Calculated properties

Ge1 Hf2 Se1 Si2 Zn1 (P4/nmm) by DFT-r2SCAN -> energy of formation -0.67 eV/atom
Ta2B (I4/mcm) by DFT-r2SCAN -> volume 13.6 Å³/atom; vs measured: volume 13.56 Å³/atom (diffraction)